How well do first-principles methods describe K2Fe(SO4)2·6H2O (P21/c)?

### Density
| source | value | notes |
|---|---|---|
| experiment | 2.169 g/cm³ | monoclinic |
| experiment | 2.17 g/cm³ | - |
| r2SCAN+U | 2.2 g/cm³ | calculated |

### Volume
| source | value | notes |
|---|---|---|
| experiment | 10.69 Å³/atom | 295 K, diffraction |
| r2SCAN+U | 10.58 Å³/atom | calculated |